First-principles data

HSE12s gives Fe7Ni5 (space group Pmm2) a calculated VBM–CBM gap of 0.00 eV.

r2SCAN-L gives NbW2AgAl5 (space group C2) a calculated VBM–CBM gap of 0.00 eV.

SCAN+rVV10 predicts that Ga6NP5 (space group P3m1) (biaxial ε_∥ = -1%, (0001) plane) has a calculated VBM–CBM gap of 0.00 eV.

HSE06 gives CdZr3N (space group Cmcm) a calculated VBM–CBM gap of 0.00 eV.

PBEsol predicts that NiIn5 (space group Pmma) has a calculated VBM–CBM gap of 0.00 eV.

HSE06 gives Li3GaTe4 (space group I-42m) a calculated VBM–CBM gap of 0.00 eV.

HSE12 gives MgTiAg4 (space group Cmmm) a calculated VBM–CBM gap of 0.00 eV.

PBEsol predicts that Ni4PtAl3 (space group P4/mmm) has a calculated VBM–CBM gap of 0.00 eV.

HSE06 predicts that KCaClBr2 (space group Cmcm) has a calculated VBM–CBM gap of 6.02 eV.

PBEsol gives Fe7Mn3 (space group P3m1) (+6.75% shear strain between [0001] and [11-20]) a calculated VBM–CBM gap of 0.00 eV.

PBEsol+D3(BJ) gives P (space group Pa-3) a calculated VBM–CBM gap of 1.56 eV. Experiment gives P (orthorhombic black phosphorus (A17), Cmce) a band gap of 0.35 eV.

PBEsol+DMFT gives Fe6Mn3PdNi2 (space group P4/mmm) a calculated VBM–CBM gap of 0.00 eV.

LDA predicts that Hg3Zn5S6Te2 (space group P3m1) has a calculated VBM–CBM gap of 0.00 eV.

TASK predicts that W3MoO12 (space group I4mm) (+1.2% uniaxial deformation along [100]) has a calculated VBM–CBM gap of 1.01 eV.

HISS predicts that Sr2ZrAu3Sb4 (space group P-4m2) has a calculated VBM–CBM gap of 0.00 eV.

HSE06 gives Ta3Si (space group I-4) a calculated VBM–CBM gap of 0.00 eV. In the lab, Ta3Si (A15, Pm-3n) shows a band gap of 0 eV (a metal, no gap).